PET-MAD-S 1.6 (machine-learned potential) predicts that Al2B4As3Sb3 [P3m1] has a formation energy of 0.03 eV per atom.

r2SCAN+D3(BJ) predicts that CaPdF6 [Fm-3m] (+3% biaxial strain in the (111) plane) has a lowest optical phonon at the zone centre (negative if imaginary) of -49.89 cm⁻¹, a mean electronic relative permittivity of 2.252, a long-wavelength refractive index (mean over directions) of 1.501 and a birefringence (extraordinary less ordinary index) of -0.014.

WC predicts that AgYAl4 [Immm] (remark: doubtful: it includes the strain energy of another functional's geometry) has a formation energy of -0.22 eV per atom.

HSE06+D3(BJ) gives Hf3Te2 [I4/mmm] (+1.5% biaxial strain in the (001) plane) a density of states within about 0.2 eV of the Fermi level of 0.351 states/eV per atom, an energy relative to the unstrained cell of 8.376 meV/atom and a mean in-plane stress, positive in tension of 3.792 GPa.

HSE predicts that FrLuSe2 [R-3m] (+1.6% biaxial strain in the (10-10) plane) has a theoretical smallest direct gap of 2.525 eV.

r²SCAN gives La2Ag2Al [Immm] an elastic Debye temperature of 169.8 K.

LDA predicts that LiPd2Cu9 [P-3m1] (remark: doubtful: it includes the strain energy of another functional's geometry) has an energy of mixing from PdCu3 and LiCu3 in the Pm-3m structure of -11.15 meV/atom.

GGA-PBEsol predicts that Bi2O2Se [I4/mmm] (+2% biaxial strain in the (100) plane) (remark: without LO-TO splitting) has a highest zone-center phonon frequency of 423 cm⁻¹.

r²SCAN predicts that HgZn4Te5 [P3m1] has a hole mass (harmonic mean over directions) of 0.271 m_e.

HSE predicts that BaSrCuZn [R3m] has a density of states within about 0.2 eV of the Fermi level of 0.677 states/eV per atom.

GGA-PBEsol gives ZnInGa3 [Cm] a lowest optical phonon at the zone centre (negative if imaginary) of 36.79 cm⁻¹.

HSE06+D3(BJ) predicts that BiSbAlS4Br [Cm] (-1.6% biaxial strain in the (001) plane) (remark: without LO-TO splitting) has a highest zone-center phonon frequency of 371 cm⁻¹.

LDA predicts that TeO3 [R-3c] (at 2 GPa) has a volume of 10.9 Å³ per atom. Measurements on TeO3 (R-3c) at ambient pressure find a volume of 11.35 Å³/atom (diffraction).

GGA-PBEsol predicts that Cd2Ge2AsP2Sb [C2] has a formation energy of -0.02 eV per atom.

MACE-MPA-0 (machine-learned potential) predicts that MgSn2BiAs [Cmc2_1] (remark: doubtful: the cell and its end members may not have kept one structure) has an energy of mixing from MgSn2As2 and MgSn2Bi2 in the Cmc21 structure of 8.261 meV/atom.

GGA-PBEsol predicts that Cd5MgSSe5 [R3] has a bulk modulus of 52 GPa.